* GaAl4As4Sb (space group No. 119): r2SCAN electron effective mass 0.16 m0
* Hf4ZrS9Te (space group No. 156), -0.5% biaxial strain parallel to (0001): HSE06+D3(BJ) electronic density of states near the Fermi level (within about 0.4 eV) 0.147 states/eV per atom
* Ni2InBi3 (space group No. 38): r2SCAN mass density 10.28 g cm⁻³, nearest-neighbor distance averaged over all atoms 2.779 Å, lattice parameter a 3.276 Å, cell parameter along the b axis 4.002 Å, unit-cell parameter c 21.18 Å, mean radius of the first coordination shell around the nickel site 2.857 Å
* Ag4IrPtNi2Al8 (space group No. 42): PBEsol ΔE_f -0.4 eV per atom
* BaCuF6 (space group No. 166): r2SCAN (remark: doubtful: it includes the strain energy of another functional's geometry) ΔE_f -2.4 eV per atom
* Ti3Pt2Ni (space group No. 11): r2SCAN (remark: doubtful: it relaxed to a cell whose proportions differ from the given one's by over 8%) lowest optical phonon frequency at Γ (imaginary shown as negative) 61.74 cm-1
* V3Se2Te4 (space group No. 156): rev-vdW-DF2 electronic density of states near the Fermi level (within about 0.2 eV) 0.612 states/eV per atom, spin polarization P close to the Fermi level -14.47 %, highest spin moment of any atom 0.876 Bohr magnetons
* PbGe3 (space group P-4m2), +0.5% biaxial strain in the (110) plane: PET-OMat-S (machine-learned potential) cell volume per atom 29 A^3/atom
* RuCuAl4 (space group C2/m): rVV10 electronic density of states near the Fermi level (within about 0.2 eV) 0.226 states/eV per atom
* Si (space group Ia-3), -1.5% uniaxial strain along [110]: LDA cell volume per atom 18 A^3/atom [expt.: unstrained Si (Ia-3): volume = 18.26 Å³/atom (diffraction)]
* SbAsSe4 (space group No. 2): GLLB-SC (remark: doubtful) hole effective mass m_h* harmonically averaged over directions 1.500 m0
* Ti2PtSiGe (space group No. 87): PBEsol cell volume per atom 15 A^3/atom
* ZrScCu (space group P4/nmm): WC electronic density of states near the Fermi level (within about 0.2 eV) 1.239 states/eV per atom
* Ti3Co2Cu2 (space group No. 139): r2SCAN+rVV10 net magnetic moment μ 0.2 Bohr magnetons per atom
* Co3Pd5 (space group P4/mmm): r2SCAN cell volume per atom 14 A^3/atom
* SrLaVO4 (space group Fmm2): HSE06 (remark: doubtful: the cells may be in different spin or electronic states, so their differences needn't come from the stated change) calculated energy band gap 0.9 eV